At the HSE06 level, lanarkite-type Pb<sub>2</sub>MoO<sub>5</sub> shows a ΔH<sub>f</sub> of -1.61 eV per atom. As measured, it has a formation enthalpy of -1274 kJ/mol, or -1.651 eV/atom (298.15 K, solution calorimetry). According to r2SCAN+U, a V<sub>O</sub><sup>0</sup> center in Ni<sub>5</sub>HfO<sub>4</sub>(BO<sub>3</sub>)<sub>2</sub> in Pnma (O-rich) has an E<sub>f</sub> of 5.41 eV.